formula, space group, system, experiment, theory, remark, result
orthorhombic Hg₂SiO₄, Fddd, "ultrathin sheet, 2 layers", -, HSE06@PBE, -, calculated band gap 4.25 eV
ZrSiO4, I41/amd, "(110) surface, 9.4 Å film", -, PBE, -, ionisation energy 7.79 eV
B2 ScMg, Pm3̄m, "neutral V_Mg defect, 32-atom cell, Mg-rich", -, PBEsol, -, defect formation enthalpy ΔHf 1.77 eV
WSeS, -, "As_Se defect in a sheet, 25% As", -, PBEsol, doubtful, work function Φ 5.41 eV
monoclinic Al₅YN₆, P2/m, -, -, PET-MAD-S 1.6 (machine-learned potential), -, mean atomic volume 9.3 Å3/atom
monoclinic Sn₂NbS₄Se₂, Cm, "ultrathin sheet, 1 layer", -, r2SCAN, -, electronic density of states near the Fermi level (within about 0.2 eV) 0.207 states/eV per atom
tetragonal Ga₂InBaNaP₄, P4̄2m, -, -, LDA, doubtful: it includes the strain energy of another functional's geometry, alloy formation enthalpy from the P4̄3m parent compounds NaBaIn₃P₄ and NaBaGa₃P₄ -17.04 meV per atom
GeC, -, ultrathin sheet, -, LDA, -, electron affinity χ 2.65 eV
beta-CsCl, -, "(110)-oriented surface, 12.5 Å film", -, PBEsol, -, electron affinity χ 1.33 eV
tetragonal AlCo₂Nb, P4/mmm, "(110)-oriented surface, 5.9 Å film", -, LDA, -, work function Φ 4.27 eV
rock-salt NaBr, Fm-3m, "(110) surface, 12.5 Å film", "bulk NaBr (NaCl structure, Fm-3m): band gap 7.5 eV", PBE, -, calculated band gap 3.70 eV
TiTaNbC3, Cm, "neutral Nb vacancy, under +0.75% of biaxial strain in the (10-10) plane, 24-atom cell", -, PBE, -, electronic density of states near the Fermi level (within about 0.4 eV) 0.244 states/eV per atom
tetragonal InScLi₂O₄, I4̄m2, -, -, PBEsol, -, bulk modulus B0 107 GPa
rhombohedral CrCsS₂, R3̄m, "Br_S defect, 1 in 14", -, r2SCAN, -, lattice parameter a 3.758 Å; lattice parameter c 23.27 Å; average of the 3 shortest interatomic distances from the doping site 2.762 Å; atomic volume change ΔΩ/Ω0 2.565 %
Cu2GeSe3, Cc, "(010) surface, 17.6 Å film", -, r2SCAN, doubtful: it includes the strain energy of another functional's geometry, surface formation energy 0.42 J m-2
In₆Te₃Se₂S, -, ultrathin sheet, -, PBEsol, -, alloy formation energy referenced to the corresponding In₂TeSe and In₂TeS sheets 1.806 meV per atom
CoPdO₂ delafossite, -, -, -, PBE, -, mean atomic volume 10.5 Å3/atom
Fe2P-type Pt₂Ge, -, "(101̄0)-oriented surface, 5.9 Å film", -, PBEsol, -, work function Φ 5.14 eV
tetragonal MoN, I4/mmm, "(110)-oriented surface, 8.0 Å film", -, LDA, -, surface formation energy 2.24 J m-2
CoAg, P-6m2, "(11-20) surface, 6.7 Å film", -, PBEsol, -, net magnetization 0.84 μB per atom
triclinic PtPdGe, P1, "neutral Pt_Pd defect (site 1 of 3), 27-atom cell, from the pure elements", -, r2SCAN, -, defect formation enthalpy ΔHf 0.35 eV
tetragonal VZr₃N₄, P4/mmm, -, -, PBE, -, electronic density of states near the Fermi level (within about 0.4 eV) 0.290 states/eV per atom; maximum site-projected spin moment 1.922 μB
rhombohedral Li₂O, R3̄m, under +2% of biaxial strain in the (111) plane, unstrained Li2O (Fm-3m): optical gap 6.6 eV (optical absorption), r2SCANh, -, calculated widest gap in the density of states around EF 6.474 eV; calculated highest occupied to lowest unoccupied eigenvalue gap 6.474 eV
hexagonal Al₂ScP₃, P6̄m2, "(112̄0)-oriented surface, 7.3 Å film", -, PBEsol, -, calculated band gap 0.00 eV
rhombohedral PtTe, R3̄m, "(101̄1)-oriented surface, 10.1 Å film", -, PBEsol, -, surface formation energy 0.91 J m-2
scheelite HfGeO₄, -, "(101)-oriented surface, 8.8 Å film", -, PBE, -, ionisation energy 6.19 eV
ZnCd3O4, Pm-3m, -, -, PBE, -, enthalpy of formation -1.01 eV/atom
Ru, -, "(0001) film, about 9 Å thick", -, PBEsol, -, electronic density of states near the Fermi level (within about 0.2 eV) 1.242 states/eV per atom
trigonal PtSnS₄, P3̄m1, "I_S defect (next to 3 Pt), 1 in 16", -, r2SCAN+D3(BJ), -, substitution energy 1.11 eV
hexagonal WP, P6̄m2, -, -, LDA, doubtful: it includes the strain energy of another functional's geometry, enthalpy of formation -0.52 eV/atom
trigonal Mo₂Nb₂Se₆TeS, P3m1, -, -, PBE+D3(BJ), -, enthalpy of formation -0.74 eV/atom
orthorhombic WThB₄, Cmmm, "(010)-oriented surface, 9.6 Å film", -, r2SCAN, -, average nearest-neighbor distance 2.043 Å; slab thickness d between the centres of the outermost atoms 8.684 Å; minimum atomic pair distance r_min 1.777 Å